| formula | symmetry | system | theory | remark | result | measured |
|---|---|---|---|---|---|---|
| InAl4SbAs4 | Imm2 | (001) plane strained biaxially by +1.5%, remaining dimensions unchanged | AM05 | - | energy relative to the unstrained cell 4.813 meV/atom; mean in-plane stress, positive in tension 1.994 GPa | - |
| BeZn3Se4 | Pm | +1.6% isotropic strain within the (010) plane | HSE06 hybrid DFT | - | calculated smallest direct gap 2.697 eV | - |
| BeZn3S4 | P3m1 | - | MGGAC | - | hole mass (harmonic mean over directions) 0.586 m_e | - |
| MnRu2Sb | Fm-3m | - | r2SCAN meta-GGA | - | density 10.54 g/cm³; mean distance to the nearest neighbour 2.687 Å; lattice constant a 6.204 Å; mean distance from the Ru site to its 8 nearest neighbours 2.687 Å | a = 6.2 Å (powder) |
| β-PbO2 | P42/mnm | +1.5% uniaxial strain along [100] | HSE06 hybrid DFT | - | volume 14 Å³ per atom | unstrained PbO2 (P42/mnm): volume 13.88 Å³/atom (diffraction) |
| Rb2NiO2 | I4/mmm | - | PBEsol+U | - | net moment 0.4 μB per atom | - |
| YNbSe4 | C2/c | - | r2SCAN meta-GGA | - | mean distance from the Se site to its first shell of neighbours 2.539 Å | - |
| Cd2MgS3 | P63mc | - | r2SCAN meta-GGA | without LO-TO splitting | top optical phonon 387 cm⁻¹ | - |